DFT results

LDA run on BaSrZr2O6 (Fm-3m), -1.6% equibiaxial strain in (001) (remark: doubtful) finished: hole mass (harmonic mean over directions) = 1.193 m_e
PBE+D3(BJ) run on CdZnS2 (P3m1) finished: mean electron effective mass = 0.15 electron masses
PET-OMat-S (machine-learned potential) run on Ga5AlAs6 (C222) finished: lowest optical phonon at the zone centre (negative if imaginary) = 70.60 cm⁻¹
r²SCAN run on CaPd2Ge2 (I4/mmm) finished: density of states within about 0.2 eV of the Fermi level = 0.483 states/eV per atom
rev-vdW-DF2 run on CuGe2SnO5 (P3m1), +0.75% [1-100] uniaxial strain finished: lattice constant a = 3.188 Å, lattice constant c = 15.19 Å, density = 5.089 g/cm³, mean distance to the nearest neighbour = 2.018 Å, shortest distance from Sn to its first shell of neighbours = 2.096 Å, longest distance from Sn to its first shell of neighbours = 2.125 Å
PBE run on Ba2GdSbO6 double perovskite finished: theoretical band gap = 3.46 eV [measured: band gap 4.46 eV (UV-Vis reflectance)]
LDA run on L10 NiCu (P4/mmm), -0.8% equibiaxial strain in (001) finished: mean Fermi velocity = 3.154 10⁵ m/s, energy relative to the unstrained cell = 0.858 meV/atom, mean in-plane stress, positive in tension = -1.936 GPa
MACE-MPA-0 (machine-learned potential) run on hexagonal close-packed Mg, 8 GPa finished: lowest optical phonon at the zone centre (negative if imaginary) = 139.3 cm⁻¹
LDA run on TaNbN2 (P4/mmm) finished: formation energy = -1.37 eV per atom
PBE+rVV10L run on Ba2ZrPbO6 (Fm-3m), -3% biaxial strain in the (001) plane, other dimensions held finished: theoretical smallest direct gap = 2.691 eV
WC run on In2AlSbAs2 (P3m1) (remark: doubtful: it includes the strain energy of another functional's geometry) finished: formation energy = -0.18 eV per atom
WC run on WMoO6 (P21), +1.12% shear strain between [100] and [010] finished: energy relative to the unstrained cell = 0.277 meV/atom, shear stress = 0.625 GPa